| Formula | Space group | System | Theory | Remark | Result | experimental value |
|---|---|---|---|---|---|---|
| hexagonal U3O8 (triuranium octoxide) | P-62m | - | SevenNet-0 (machine-learned potential) | - | cell volume per atom 15.3 Å³/atom | U3O8 (C222): volume = 15.08 Å³/atom (diffraction) |
| LaSH | P-6m2 | at 3 GPa | DFT (LDA) | - | computed band gap 1.72 eV | - |
| rhombohedral Bi2Cu3K2Rb | R-3m | - | hybrid DFT (HSE06) | - | elastic modulus C33 32.50 GPa; elastic modulus C44 13.23 GPa; Poisson's ratio (Voigt–Reuss–Hill average) 0.273; polycrystalline longitudinal elastic wave velocity v_l 2.457 km/s; aggregate shear-wave velocity V_S 1.374 km/s; θ_D from the mean sound velocity 144.7 K | - |
| cubic GaMn3 | Fm-3m | under biaxial strain of +2% in the (111) plane | MACE-MPA-0 (machine-learned potential) | - | cell volume per atom 12.8 Å³/atom | - |
| orthorhombic Fe5ZrB2 | Immm | - | PET-OMat-S (machine-learned potential) | - | formation energy -0.33 eV per atom | - |
| rhombohedral MnCsF6 | R-3m | - | mTASK | doubtful: the average over energy may be far from the value at the Fermi level itself, and can even change the other way | DOS within ~0.2 eV of E_F 0.921 states/eV per atom | - |
| PbSnZnSe3 | I4mm | at 2 GPa | DFT-PBEsol | - | cell volume per atom 24.1 Å³/atom | - |
| Co4CuIn | F-43m | - | MS-PBEl | doubtful: it includes the strain energy of another functional's geometry | formation energy 0.15 eV per atom | - |
| ScAuGa | P-62m | - | DFT (r2SCAN) | - | formation energy -0.81 eV per atom | - |
| Fe2Pd2Ni5 | C2/m | -1.5% biaxial strain in the (010) plane | DFT (r2SCAN) | - | DOS within ~0.2 eV of E_F 0.652 states/eV per atom; electron spin polarization in an energy window around E_F -59.76 %; maximum site-projected spin moment 3.220 Bohr magnetons; elastic strain energy 3.430 meV atom⁻¹; mean biaxial stress (tension positive) -3.147 GPa | - |
| monoclinic Zn4PbS3Se2 | C2/m | - | hybrid DFT (HSE06) | - | computed band gap 0.67 eV | - |
| C6H10O6 | C2 | at 6 GPa | rVV10 | - | cell volume per atom 7.3 Å³/atom | - |
| tetragonal Ni2PtCoSi4 | I4mm | under biaxial strain of +1.2% in the (001) plane | MACE-MPA-0 (machine-learned potential) | - | elastic strain energy 2.128 meV atom⁻¹; mean biaxial stress (tension positive) 2.200 GPa | - |
| AlRuNi2C | P4/mmm | - | AM05 | - | cell volume per atom 11.1 Å³/atom | - |
| monoclinic C6H11Cl3O2 | P21/c | - | HSE06+D3 | - | cell volume per atom 10.3 Å³/atom | volume = 10.42 Å³/atom (223 K, diffraction) |
| La2Ni4InSi3 | P-4m2 | - | DFT (r2SCAN) | - | cell volume per atom 17.1 Å³/atom | - |